Calculated properties

Formula, Symmetry, Case, experiment, Functional, Remark, Theoretical band gap [eV]
tetragonal LaRuNiGa2 (100) surface, "P4/nmm, no. 129", 8.7 Å thick film, -, HSE06 hybrid DFT, -, 0.00
orthorhombic Ag7Cu3 (010) surface, "Amm2, no. 38", 7.9 Å thick film, -, DFT (PBEsol), -, 0.00
tetragonal Nb2WGe2, "P4/mbm, no. 127", -, -, HISS+SOC, -, 0.00
monoclinic Y2ZnGe, "C2/m, no. 12", -, -, vdW-DF3-opt1, -, 0.00
La2SnSe5, Pbam, "(100) surface, 4.0 Å film", bulk La2SnSe5 (phase not stated): optical gap 1.65 eV, HSE06 hybrid DFT, -, 1.54
tetragonal HfCu4Zn4, "I4/mmm, no. 139", -, -, HSE06 hybrid DFT, -, 0.00
monoclinic HgZn4SeTe4, "Cm, no. 8", -, -, HSE06 hybrid DFT, -, 0.83
monoclinic SnGeBi2Se5 (010) surface, "Cm, no. 8", 5.8 Å thick film, -, HISS+SOC, -, 1.37
monoclinic In2AlAs2Sb (010) surface, "Cm, no. 8", 10.8 Å thick film, -, HSE06 hybrid DFT, -, 1.36
triclinic CuC2NH2Br, "P-1, no. 2", "free-standing 2D crystal, 1L", -, rVV10, -, 0.72
SnZrS3, Pnma, "(010) surface, 7.4 Å film", "bulk SnZrS3 (Pnma): band gap 1.16 eV (powder, optical measurement)", HISS, -, 2.52
tetragonal BaSrYTaO6, "I-4, no. 82", -, -, MN12-L, -, 4.49
BaLaNiRuO6, I-4, -, -, r²SCAN+rVV10, -, 0.89
tetragonal WPt4Cu3 (100) surface, "I4/mmm, no. 139", 9.7 Å thick film, -, HSE06 hybrid DFT, -, 0.00
La2Zn3Ga2, C2/m, -, -, HSE06 hybrid DFT, -, 0.00
MgYNi2Si2, P-3m1, "(11-20) surface, 8.1 Å film", -, HSE06 hybrid DFT, -, 0.00
tetragonal MgMn2Rh3 (110) surface, "P4/mmm, no. 123", 8.5 Å thick film, -, PBEsol+DMFT, -, 0.00
orthorhombic Bi2O2S (001) surface, "Pnnm, no. 58", 9.5 Å thick film, -, MS2, -, 0.64
tetragonal ScZr5Ru4 (110) surface, "P4/mmm, no. 123", 9.2 Å thick film, -, HSE06 hybrid DFT, -, 0.00
hexagonal Y6GaAs2, "P-62m, no. 189", -, -, DFT (PBEsol), -, 0.00
Bi3SbSe6, P21/m, "(010) surface, 6.1 Å film", -, HSE12s, "doubtful: the cells may differ in a second way, such as a distortion that only some of them made, so their differences needn't come from the stated change", 1.56
monoclinic V6Mo (100) surface, "C2/m, no. 12", 4.4 Å thick film, -, DFT-LDA, -, 0.00
rhombohedral YNi2CuGa4 (10-10) surface, "R-3m, no. 166", 5.8 Å thick film, -, HSE06 hybrid DFT, -, 0.00
orthorhombic RuPdGeSi (010) surface, "Pmn21, no. 31", 11.3 Å thick film, -, LAK, -, 0.00